| Crystal | Space group | measured | Method | Volume [A^3/atom] |
|---|---|---|---|---|
| tetragonal Li2AgSn2 | I4_1/amd, no. 141 | - | GGA-PBEsol | 20.5 |
| tetragonal BiCuSeO | P4/nmm, no. 129 | - | LDA | 16.4 |
| BaCaTi2O6 | Cm | - | MACE-MPA-0 (machine-learned potential) | 12.7 |
| C54 TiSi2 | Fddd, no. 70 | volume = 14.14 Å³/atom (diffraction) | MACE-MPA-0 (machine-learned potential) | 14.0 |
| AgCuAl2O4 | P-6m2 | - | GGA-PBE | 10.9 |
| HgZn3S4 | Cm | - | GGA-PBE | 21.8 |
| MgSiO3 | R3c | MgSiO3 (Pbca): volume = 10.40 Å³/atom (diffraction) | rigid-ion Morse (force field) | 8.9 |
| monoclinic VSnSe4 | P2/m, no. 10 | - | PBE+D3(BJ) | 22.4 |